According to HSE, a cadmium atom occupying a silver lattice site in rhombohedral Ga$_{2}$AgAu$_{4}$La (space group R-3m) (1 in 4) has an average DOS within approximately ±0.4 eV of the Fermi level of 0.310 states/eV per atom. At the r²SCAN level, orthorhombic NiZrSi (space group Imm2) shows an average DOS within approximately ±0.4 eV of the Fermi level of 0.543 states/eV per atom. At the rev-vdW-DF2 level, hexagonal OsZrAs(10-10) (space group P-62m) (17.0 Å film) (remark: doubtful: it includes the strain energy of another functional's geometry) shows a specific surface energy of 2.22 J/m². According to rVV10, monoclinic Pt$_{2}$SnVSe$_{8}$ (space group P2/m) has an average DOS within approximately ±0.4 eV of the Fermi level of 0.450 states/eV per atom, a spin polarisation near the Fermi level of 39.02 % and a maximum site-projected spin moment of 1.190 μB. According to r2SCAN+D3(BJ)-ATM, hexagonal BiCuCa (space group P-62m) has a formation energy from the elements of -0.52 eV per atom. At the PBEsol+DMFT level, orthorhombic Ni$_{8}$Pt$_{4}$Fe$_{3}$Mn (space group Pmm2) shows a largest paramagnetic-state d-shell local moment at long times of 3.572 μB and a largest instantaneous d-electron local moment of 3.729 μB. At the GGA-PBEsol level, a hafnium atom occupying a zirconium lattice site in monoclinic zirconium titanate (ZrTiO$_{4}$) (space group P2/c) (1 in 4) shows a calculated widest band gap in the vicinity of the Fermi level of 2.999 eV and a calculated E$_{gap}$ (HOMO-LUMO) of 2.999 eV. In experiments on undoped ZrTiO4 (alloy, Pbcn), the band gap is 3.65 eV (diffuse reflectance at room temperature). At the DFT-LDA level, an indium atom occupying a tellurium lattice site in orthorhombic SnTeS$_{4}$ (space group Pmn2$_{1}$) (1 in 4) (remark: doubtful: it includes the strain energy of another functional's geometry) shows a substitution energy of -1.30 eV. According to HSE, tetragonal Pt$_{7}$Hf(100) (space group I4/mmm) (3.9 Å film) (remark: doubtful: it includes the strain energy of another functional's geometry) has a specific surface energy of 2.19 J/m². According to r²SCAN, a molybdenum atom occupying a titanium lattice site (site 3 of 3) in monoclinic PtTi$_{3}$Si$_{4}$ (space group Pm) (1 in 12) has an average DOS within approximately ±0.4 eV of the Fermi level of 0.550 states/eV per atom. At the r2SCAN+SOC level, the neutral zirconium vacancy (site 1 of 2) in monoclinic Zr$_{2}$Hf$_{3}$N$_{5}$ (space group Cm) (30-atom cell) shows an average DOS within approximately ±0.4 eV of the Fermi level of 0.290 states/eV per atom. At the r2SCAN+D3(BJ)+SOC level, tetragonal NaPoSe$_{2}$(101) (space group I4$_{1}$/amd) (16.0 Å film) (remark: doubtful) shows an average DOS within approximately ±0.2 eV of the Fermi level of 0.227 states/eV per atom. At the HSEsol level, monoclinic BaAs$_{3}$(110) (space group P2$_{1}$/c) (9.9 Å film) shows a work function of 3.58 eV. At the r2SCAN+D3(BJ) level, a hafnium atom occupying a lanthanum lattice site in monoclinic Al$_{3}$LaO$_{6}$ (space group C2/c) (1 in 4) shows a substitution energy of 3.39 eV. At the GGA-PBEsol level, monoclinic TiTaZrHfO$_{8}$ (space group P2) shows an average DOS within approximately ±0.4 eV of the Fermi level of 0.401 states/eV per atom, a spin polarisation near the Fermi level of 46.71 %, a maximum site-projected spin moment of 0.465 μB and a ΔE$_{mix}$ vs. C222 Hf$_{2}$TaTiO$_{8}$ and C222 Zr$_{2}$TaTiO$_{8}$ of 0.642 meV per atom. At the rev-vdW-DF2 level, the (11-20) surface of YSiO (space group R-3m) (5.6 Å film) shows a work function of 3.70 eV.